DFT results

When NiPd3 (P4/nmm) is calculated with PET-OMat-S (machine-learned potential), the mean atomic volume is 14.2 A^3/atom. When Cs2NpBr6 (Fm-3m) is calculated with MACE-MPA-0 (machine-learned potential) (remark: not the ground state), the mean atomic volume is 41.4 A^3/atom. We ran PET-MAD-S 1.6 (machine-learned potential) on Y2ScInAs4 (I-4m2) and found that its mean atomic volume is 23.5 A^3/atom. We ran PBEsol on Sc3CoAg2 (P4/mmm) and found that its mean atomic volume is 17.7 A^3/atom. When HgZnSSe (R3m) ((0001) biaxial strain, ε = -3%) is calculated with PET-MAD-S 1.6+D3(BJ) (machine-learned potential), the mean atomic volume is 23.0 A^3/atom. When Y3TiCo8 (R3m) is calculated with PET-OMat-S (machine-learned potential), the mean atomic volume is 14.5 A^3/atom. We ran PET-OMat-S (machine-learned potential) on Sr2LiPd4Sb3 (P-4m2) and found that its mean atomic volume is 22.9 A^3/atom. When Ag7Au2Sn3 (P3m1) is calculated with PET-OMat-S (machine-learned potential), the mean atomic volume is 20.0 A^3/atom. We ran r2SCAN on Ca2Ag2Ni7Au (Pm) and found that its mean atomic volume is 14.5 A^3/atom. In the lab, C14H10 (P21) at ambient pressure shows a volume of 10.09 Å³/atom (diffraction). We ran MACE-MPA-0+D3(BJ) (machine-learned potential) on phenanthrene (C14H10) (external pressure of 1.5 GPa) (remark: doubtful: it relaxed to a cell whose proportions differ from the given one's by over 8%) and found that its mean atomic volume is 9.2 A^3/atom. We ran r2SCAN on Mo2Co3Al (Cmmm) (external pressure of 2 GPa) and found that its mean atomic volume is 12.2 A^3/atom. As measured, CuCN2 (Cmcm) has a volume of 10.86 Å³/atom (diffraction). When copper(II) cyanamide (P6_3/mmc) is calculated with PBEsol, the mean atomic volume is 9.9 A^3/atom.